Computed values

Calculations on lead chloroiodide (space group Pnma) with HSEsol yield a theoretical minimum direct energy gap of 3.51 eV, a crystal density of 6.74 g/cm3 and an E_compound − E_competing phases of 5 meV atom⁻¹.

With HSE06, we obtain for B₂HgS₄ (space group R-3) a theoretical minimum direct energy gap of 3.89 eV.

With HSE06, we obtain for beta-Li3PO4 (space group Pmn21) a theoretical minimum direct energy gap of 8.10 eV, a crystal density of 2.50 g/cm3 and an E_compound − E_competing phases of -145 meV atom⁻¹. In experiments on Li3PO4 (Pmn21), the density is 2.46 g/cm³ (lithiophosphate, measured specific gravity). In experiments on Li3PO4 (γ, Pnma), the band gap is 8.0 eV (single crystal).

With r²SCAN, we obtain for AgCr₄FeS₈ (space group F-43m) a theoretical minimum direct energy gap of 0.72 eV.

With r²SCAN, we obtain for potassium isocyanate (space group R3m) a theoretical minimum direct energy gap of 5.11 eV.

With HSE06, we obtain for CsCu3S2 (space group C2/m) a theoretical minimum direct energy gap of 1.75 eV.

Calculations on Cl₂Cs₂O₄Os (space group P-4) with HSE06 yield a theoretical minimum direct energy gap of 1.94 eV.

With PBE, we obtain for half-Heusler ZrNiSn (space group F-43m) a theoretical minimum direct energy gap of 0.92 eV. Experiment gives it a smallest direct gap of 1.0 eV (half-Heusler, single crystal, optical reflectivity with Kramers-Kronig analysis).

With r2SCAN+rVV10, we obtain for I₄PdRb₂ (space group P4/mmm) a theoretical minimum direct energy gap of 1.20 eV.

With HSE06, we obtain for SrCaSi2N4 (space group Pc) a theoretical minimum direct energy gap of 4.46 eV.

With HSE06, we obtain for lead hafnium oxide (space group Pnma) a theoretical minimum direct energy gap of 3.24 eV and a theoretical fundamental gap including spin–orbit effects of 2.73 eV. As measured, PbHfO3 (perovskite, Pbam) has a band gap of 3.4 eV (optical measurement).

With HSE06, we obtain for cesium sulphate (space group P6₃mc) a theoretical minimum direct energy gap of 7.06 eV.

Calculations on CaF₆Sn₂ (space group Ibam) with PBE yield a theoretical minimum direct energy gap of 4.34 eV.

Calculations on Cs₄O₁₂RaU₃ (space group Im-3) with HSE06 yield a theoretical minimum direct energy gap of 4.02 eV.

Calculations on AgF₆KPd (space group P312) with r²SCAN yield a theoretical minimum direct energy gap of 1.52 eV.

With HSE06, we obtain for Bi₂O₄Pd (space group P4/ncc) a theoretical minimum direct energy gap of 2.09 eV and a theoretical fundamental gap including spin–orbit effects of 1.40 eV.